DFT results

Formula; Space group; Case; Method; Result; expt.
barium metaphosphate (BaP2O6); P21/c; -; r2SCAN+rVV10; static dielectric constant 7.1; -
defect chalcopyrite cadmium gallium selenide; I-4; -; r²SCAN; "mass density 5.16 g cm⁻³; formation energy ΔE_cp relative to the most competing phases -19 meV/atom; atomization energy per atom 3.16 eV atom⁻¹"; density 5.32 g/cm³ (defect chalcopyrite)
RbHTeO3; P-1; -; G0W0@r2SCAN; "G0W0-corrected r2SCAN minimum direct band gap 5.89 eV; offset of the smallest direct gap above the band gap in G0W0 starting from r2SCAN 0.17 eV"; -
LaY2Si; R-3m; -; PBEsol; net magnetic moment μ 0.00 Bohr magnetons per atom; -
Rb2K7(BH4)2; I-4m2; -; PBEsol; net magnetic moment μ 0.00 Bohr magnetons per atom; -
tantalum dioxybromide (TaO2Br); Cmcm; -; r2SCAN+rVV10; heat of formation -2.53 eV atom⁻¹; -
rock-salt terbium arsenide; -; -; r2SCAN+rVV10; heat of formation -1.84 eV atom⁻¹; formation enthalpy -75 kcal/mol (NaCl structure)
K2SiOTe2; P21; wavelength: 1064; crystal optics for second-harmonic generation (r2SCAN's bands, shifted to HSE06's gap); "walk-off angle along the optimal phase-matching direction at 1064 nm 2.9 °; 1064 nm birefringence 0.254; short-wavelength phase-matching limit of the SHG output 387 nm"; -
Mo2Cu3Ga8; I-43d; -; r²SCAN; "degree of current spin polarization (negative when minority-spin dominated) 0.0 %; smallest unscreened plasma frequency for any polarisation direction 2.46 eV; ħω_p (largest principal component) 2.46 eV; ρ_0λ 32.5 10⁻¹⁶ Ω m²; product of bulk resistivity and mean free path along the most favourable axis 32.5 10⁻¹⁶ Ω m²; resistivity × electron MFP, worst axis 32.5 10⁻¹⁶ Ω m²"; -
Sr2ScO3Cl; P4/nmm; -; r2SCAN+rVV10; CBM effective mass 0.60 mₑ; -
Ag2Al; Cmcm; -; r²SCAN; heat of formation -0.05 eV atom⁻¹; -
ordered Hf0.5Zr0.5O2; I-4m2; -; HSE06; calculated smallest direct band-gap energy E_g,dir 5.94 eV; -
β-MoB; Cmcm; -; PBEsol, at 300 K with vibrations; atomic volume at 300 K with phonon contributions (PBEsol) 10.25 Å^3/atom; MoB (I41/amd): volume 10.23 Å³/atom (diffraction)
YPd2As2; I4/mmm; -; r²SCAN; net magnetic moment μ 0.00 Bohr magnetons per atom; -
SrPtRh2O6; C2/m; temperature: 300; Boltzmann equation in r2SCAN; mean κ_lat at T = 300 K obtained by solving the phonon Boltzmann equation with r2SCAN force constants 18.46 W/mK; -
DyPd2Ga3; P6/mmm; -; r²SCAN; "mass density 9.42 g cm⁻³; formation energy ΔE_cp relative to the most competing phases 6 meV/atom; DOS at the Fermi level 0.32 per eV per atom"; -